DFT results

Task: estimate the r2SCAN result for intermetallic Pr$_{24}$Mg$_{7}$Mo (space group #123) (remark: 4f moments left out).
Answer: largest local moment 2.13 Bohr magnetons, spontaneous magnetization 0.00 T, absolute DOS spin polarization at E$_{F}$ 0.00 % and min(E$_{non}$-FM) − E$_{FM}$ -36 meV per magnetic atom

Q: What does r²SCAN+U give for bismuth cobalt oxide (BiCoO$_{3}$) (space group #62)?
A: The enthalpy of formation is -1.21 eV atom⁻¹.

Task: estimate the r2SCAN result for potassium calcium hydride (K$_{2}$CaH$_{4}$) (space group #139).
Answer: enthalpy of formation -0.43 eV atom⁻¹

Task: estimate the r2SCAN result for thiospinel CuIr$_{2}$S$_{4}$ (space group #227).
Answer: G 51 GPa and Young modulus 134 GPa

Task: estimate the r2SCAN result for Cu2 S2 Si1 Te2 Zn1 (space group #42).
Answer: enthalpy of formation -0.39 eV atom⁻¹

Task: estimate the r2SCAN result for PtTl (space group P63/mmc).
Answer: calculated density 15.24 g/cm³, energy above the convex hull of competing phases -43 meV/atom, E$_{coh}$ per atom 4.07 eV atom⁻¹ and DOS at the Fermi level 0.30 per eV per atom

Task: estimate the r²SCAN+rVV10 result for cesium terbium bromide (Cs$_{3}$Tb$_{2}$Br$_{9}$) (space group #167).
Answer: average volume per atom 36.2 Å^3/atom
In the lab, it shows a volume of 36.05 Å³/atom (diffraction).

Task: estimate the r²SCAN+U result for barium manganese zirconium oxide (Ba$_{16}$Mn$_{7}$ZrO$_{32}$) (space group #12) (remark: the magnetic order is undecided).
Answer: largest local moment 2.65 Bohr magnetons, spontaneous magnetization 0.04 T and min(E$_{non}$-FM) − E$_{FM}$ -25 meV per magnetic atom

Q: What does r2SCAN give for a (02-21) slab of strontium gallium oxide (Sr$_{3}$Ga$_{2}$O$_{6}$) (space group #167)?
A: The surface energy per unit area is 1.03 J/m^2.

Q: What does PBEsol give for Al7 C3 N3 (space group #186)?
A: The bulk modulus B$_{0}$ is 174 GPa.

Task: estimate the r²SCAN, against HSE06's band edges result for Y on Hf's site in monoclinic HfO2 (space group P21/c).
Answer: defect acceptor level above the valence band edge 0.76 eV, depth of the defect's deepest level from the nearer band edge 0.76 eV, defect luminescence band maximum 3.86 eV and classical barrier for nonradiative carrier capture 3.47 eV

Task: estimate the r2SCAN result for TaGa2 (space group Cmmm).
Answer: bulk modulus B$_{0}$ 148 GPa

Q: What does r²SCAN+rVV10 give for Br12 Ca7 Te1 (space group #148)?
A: The enthalpy of formation is -2.23 eV atom⁻¹.

Q: What does r2SCAN give for lead copper zirconium oxide (Pb$_{15}$CuZr$_{16}$O$_{48}$) (space group #1)?
A: The calculated density is 7.68 g/cm³, the energy above the convex hull of competing phases is 43 meV/atom and the E$_{coh}$ per atom is 6.11 eV atom⁻¹.

Q: What does r2SCAN give for tantalum aluminum carbide (Ta$_{8}$Al$_{16}$C$_{21}$) (space group #160) (no spin)?
A: The calculated density is 7.17 g/cm³, the E$_{coh}$ per atom is 6.47 eV atom⁻¹ and the DOS at the Fermi level is 0.093 per eV per atom.

Q: What does r2SCAN give for intermetallic Ca$_{2}$MgPd$_{2}$ (space group #71)?
A: The calculated density is 4.65 g/cm³, the energy above the convex hull of competing phases is -13 meV/atom, the E$_{coh}$ per atom is 3.47 eV atom⁻¹ and the DOS at the Fermi level is 0.41 per eV per atom.

Task: estimate the HSEsol result for PdSe2 (space group C2/c).
Answer: average volume per atom 20.2 Å^3/atom
As measured, PdSe2 (Pbca) has a volume of 21.20 Å³/atom (diffraction).

Task: estimate the r2SCAN result for manganese palladium selenide (MnPd$_{15}$Se$_{32}$) (space group #2).
Answer: calculated density 6.88 g/cm³, energy above the convex hull of competing phases 19 meV/atom and E$_{coh}$ per atom 3.36 eV atom⁻¹

Task: estimate the r²SCANh result for praseodymium scandium indium oxide (PrSc$_{15}$In$_{16}$O$_{48}$) (space group #146) (remark: 4f levels left out).
Answer: calculated band-gap energy 4.65 eV

Q: What does HSE06 give for a neutral O vacancy in Ag4SiO4 (space group P42/n) (O-rich)?
A: The energy of formation is 3.21 eV.

Task: estimate the r2SCAN result for intermetallic TiFe$_{2}$Al$_{5}$ (space group #139).
Answer: largest local moment 2.47 Bohr magnetons, spontaneous magnetization 0.46 T, absolute DOS spin polarization at E$_{F}$ 53 % and min(E$_{non}$-FM) − E$_{FM}$ 8 meV per magnetic atom

Task: estimate the r²SCAN+rVV10, against HSE06's band edges result for Mg$_{i}$ in Cd1 Ga4 S1 Sb4 (space group #160).
Answer: E$_{C}$ − E$_{D}$ 0.13 eV and depth of the defect's deepest level from the nearer band edge 0.13 eV

Task: estimate the r2SCAN result for BaMnTeO6 (space group P312).
Answer: average volume per atom 14.6 Å^3/atom

Q: What does r²SCAN+rVV10 give for the (20-1) surface of Cu2HgGeTe3S (space group Cm)?
A: The surface energy per unit area is 0.48 J/m^2.

Q: What does the study of doping limits (r²SCAN+rVV10, against HSE06's band edges) give for As4 Ge1 Se7 (space group #164)?
A: The depth of the n-type pinning level below the bottom of the conduction band is 0.98 eV and the p-type Fermi-level pinning energy above the valence-band maximum is 0.40 eV.

Q: What does r²SCAN+D4 give for O1 Sb2 Se2 (space group #12)?
A: The area-normalized exfoliation energy is 22.2 meV/Å^2 and the non-dispersion part of the exfoliation energy is 9.76 meV/Å^2.

Task: estimate the r2SCAN result for Cu1 In2 P1 Se2 (space group #9) (remark: no self-trapped carrier was found).
Answer: self-trapped hole (STH) binding energy 0.00 eV

Q: What does a hybrid's calculation of manganese's light (HSE06 ΔSCF on r²SCAN+U's structure, scaled to measurement) give for ilmenite-type CaSnO$_{3}$?
A: The Mn²⁺ photoluminescence (PL) energy is 2.265 eV.

Task: estimate the r²SCAN+rVV10 result for Cu3SiSe4 (space group I-42m).
Answer: average volume per atom 20.2 Å^3/atom

Task: estimate the r2SCAN result for ε-FeSi-type NiSi.
Answer: enthalpy of formation -0.36 eV atom⁻¹
Measurements on NiSi (Pnma) find a formation enthalpy of -85.3 kJ/mol, or -0.442 eV/atom (298 K).

Q: What does r2SCAN give for intermetallic MgNiIn (space group #194)?
A: The bulk modulus B$_{0}$ is 88 GPa.

Task: estimate the r²SCAN+rVV10 result for lanthanum gold bromide (La$_{4}$AuBr$_{5}$) (space group #12).
Answer: calculated density 5.73 g/cm³, energy above the convex hull of competing phases 33 meV/atom, E$_{coh}$ per atom 4.52 eV atom⁻¹ and DOS at the Fermi level 0.45 per eV per atom